Simulation summary

Compound	Symmetry	measured	Functional	Remark	Formation energy from the elements [eV/atom]
Hf3TaSiGe	Aem2	-	DFT-HSE06	-	-0.72
tetragonal titanium telluride (Ti5Te4)	I4/m	-	DFT-r2SCAN	-	-0.78
monoclinic intermetallic Ni6AuZn5	P2/m	-	DFT-r2SCAN	-	-0.19
monoclinic intermetallic Sr3Zn2Sn4	C2/m	-	BEEF-vdW	doubtful: it includes the strain energy of another functional's geometry	-0.49
cubic PtSbSe	P213	-	SOGGA	doubtful: it includes the strain energy of another functional's geometry	-0.45
tetragonal calcium silver indium selenide (Ca2AgInSe4)	I-42m	-	DFT-PBEsol	-	-1.02
PH4I	P4/nmm	formation enthalpy -69.87 kJ/mol, or -0.1207 eV/atom (298 K)	rVV10	-	-0.21
KCrSeTe	R3m	-	SevenNet-0 (machine-learned potential)	-	-0.73
monoclinic Sb6SSe3Te5	Cm	-	r2SCAN+D3(BJ)	-	-0.18
tetragonal intermetallic Y3Ag2Al	P4/mmm	-	DFT-PBEsol	-	-0.39
rhombohedral yttrium scandium aluminum nitride (YScAl2N4)	R3m	-	DFT-HSE06	-	-1.44
W2SeTe3	Pm	-	rVV10	-	-0.10
orthorhombic intermetallic WPd2Pt6	Immm	-	DFT-PBEsol	-	-0.21
rhombohedral HoOF	-	formation enthalpy -1220 kJ/mol, or -4.21 eV/atom (powder, 298 K, oxide melt drop solution calorimetry)	DFT-PBEsol	-	-3.77
orthorhombic cadmium telluride (CdTe)	Pnma	CdTe (F-43m): formation enthalpy -92 kJ/mol (298 K)	TPSS	doubtful: it includes the strain energy of another functional's geometry	-0.33
tetragonal intermetallic CoPtCu	P4mm	-	SevenNet-0 (machine-learned potential)	-	-0.04
orthorhombic intermetallic ZrPdSn	Pnma	-	vdW-DF2	doubtful: it includes the strain energy of another functional's geometry	-0.35
cubic TiS2	Fd-3m	TiS2 (P-3m1): formation enthalpy -426.9 kJ/mol, or -1.475 eV/atom (powder, combustion calorimetry)	SOGGA	-	-1.32
tetragonal Cd2SePo	I-42d	-	r2SCAN-L	-	-0.51
Sr2Ni4Mg5Zn	Cmmm	-	BLYP	-	-0.23
monoclinic Ga2Ge2TeS	P2/m	-	rev-vdW-DF2	-	-0.33
orthorhombic intermetallic Ag5Au3Sn	Imm2	-	PET-OMAD-S (machine-learned potential)	-	-0.05
monoclinic ordered ZnSe0.375Te0.625	Cm	-	DFT-r2SCAN	-	-0.64
monoclinic Zn3Se2Te	Cc	-	DFT (LDA)	doubtful: it includes the strain energy of another functional's geometry	-0.57